{"formula": "platinum iridium silicide Pt5Ir3Si8", "sg": "Pm", "case": "under 4.5 GPa", "xc": "PET-OMat-S (machine-learned potential)", "mean atomic volume [Å3/atom]": 14.7}
{"formula": "MgZnSn2O6", "sg": "R3", "case": "+1% biaxial strain in the (11-20) plane", "xc": "SevenNet-0 (machine-learned potential)", "mean atomic volume [Å3/atom]": 12.0}
{"formula": "HgZn3Se2Te2", "sg": "Pmm2", "case": "under uniaxial strain of +1.5% in the [100] direction", "xc": "DFT-PBEsol", "mean atomic volume [Å3/atom]": 26.8}
{"formula": "Cd4S2SeTe", "sg": "P3m1", "case": "P3m1-type order, 20% pairs of dissimilar atoms", "xc": "Stillinger-Weber (force field)", "mean atomic volume [Å3/atom]": 27.6}
{"formula": "Si2GeC", "sg": "Cm", "case": "-1% uniaxial strain along [010]", "xc": "DFT-PBEsol", "mean atomic volume [Å3/atom]": 15.0}
{"formula": "K2AuAs", "sg": "Cmcm", "case": "-1% biaxial strain in the (001) plane", "xc": "DFT-PBE", "mean atomic volume [Å3/atom]": 30.2}
{"formula": "manganese molybdenum nitride MnMoN2", "sg": "P-6m2", "xc": "DFT (r2SCAN)", "mean atomic volume [Å3/atom]": 10.2}
{"formula": "orthorhombic tridymite (SiO2)", "sg": "C2221", "case": "under uniaxial strain of -0.5% in the [100] direction", "xc": "DFT-PBE", "mean atomic volume [Å3/atom]": 15.6, "experimental value": "unstrained SiO2 (C2221): volume 15.08 Å³/atom (diffraction)"}
{"formula": "magnesium zinc oxide MgZn4O5", "sg": "I-4", "case": "biaxially strained by -1% in the (001) plane", "xc": "DFT-PBEsol", "mean atomic volume [Å3/atom]": 11.8}
{"formula": "inverse perovskite Ba3PbO", "case": "biaxially strained by -0.8% in the (001) plane", "xc": "MACE-MPA-0 (machine-learned potential)", "mean atomic volume [Å3/atom]": 33.5, "experimental value": "unstrained Ba3PbO (Pm-3m): volume 32.54 Å³/atom (diffraction)"}
{"formula": "Y3Ni7B2", "sg": "P63/mmc", "xc": "DFT-PBE", "mean atomic volume [Å3/atom]": 13.3}
{"formula": "europium copper oxide Eu2CuO4", "sg": "I4/mmm", "xc": "MACE-MPA-0 (machine-learned potential)", "mean atomic volume [Å3/atom]": 13.4}
{"formula": "gallium aluminum phosphide GaAlP2", "sg": "Cm", "case": "biaxially strained by -0.8% in the (001) plane", "xc": "PET-MAD-S 1.6 (machine-learned potential)", "mean atomic volume [Å3/atom]": 20.2}
{"formula": "SiC", "sg": "P-6m2", "xc": "DFT (LDA)", "mean atomic volume [Å3/atom]": 10.6, "experimental value": "SiC (24-layer polytype, R3m): volume 10.37 Å³/atom (diffraction)"}
{"formula": "strontium manganese cobalt oxide Sr2MnCoO6", "sg": "P4/mmm", "case": "biaxially strained by -1.5% in the (110) plane", "xc": "PET-OMat-S (machine-learned potential)", "mean atomic volume [Å3/atom]": 11.4}
{"formula": "Hg5Se2Te3", "sg": "R3m", "xc": "PBE+D3(BJ)", "mean atomic volume [Å3/atom]": 32.8}